DFT results

When the (111) surface of VPt3 (space group Pm-3m) (6.7 Å film) is calculated with DFT (PBE) (remark: doubtful), the E_vac − E_F is 5.17 eV. We ran DFT (PBE) on the (100) surface of α-PbO2-type GeO2 (space group Pbcn) (8.8 Å film) and found that its IP is 8.37 eV. When C_P (next to 3 Al and 1 In) in AlIn4P3As2 (space group #160) (16.7% C-doped) is calculated with DFT (PBEsol) (remark: doubtful), the net magnetic moment of the simulation cell (spin only) is 0.282 Bohr magnetons and the largest on-site spin moment is 0.157 Bohr magnetons. When L12 Cu3Au is calculated with revPBE, the density of electronic states g(E) within roughly 0.2 eV on either side of the Fermi level is 0.299 states/eV per atom. We ran AM05 on IrSe2 (space group #12) and found that its density of electronic states g(E) within roughly 0.4 eV on either side of the Fermi level is 0.287 states/eV per atom. When monoclinic ZrLi2O3 is calculated with MACE-MPA-0 (machine-learned potential), the E_form is -2.83 eV per atom. In the lab, ZrLi2O3 (C2/c) shows a formation enthalpy of -1762 kJ/mol, or -3.044 eV/atom (298 K, Kubaschewski's thermochemical tables). When Nb2SiC (space group #123) is calculated with DFT (PBE) (remark: without LO-TO splitting), the ω_max(Γ) is 485 cm⁻¹. When MgCaGe4O10 (space group #1) is calculated with MACE-MPA-0 (machine-learned potential), the E_form is -2.15 eV per atom. When the (10-10) surface of 4H-SiC (space group P63mc) (8.0 Å film, hydrogen-capped) is calculated with DFT-LDA, the IP is 4.99 eV. We ran DFT (PBE) on the (110) surface of B2 YAu (space group Pm-3m) (5.1 Å film) and found that its density of electronic states g(E) within roughly 0.2 eV on either side of the Fermi level is 0.964 states/eV per atom. We ran DFT (PBE) on a (100)-oriented surface of Li3PSe4 (space group #121) (6.0-Å-thick slab) and found that its γ_surf is 0.33 J/m^2. We ran DFT-LDA on SnK8Si3O12 (space group #6) and found that its effective mass of electrons is 0.53 m_0.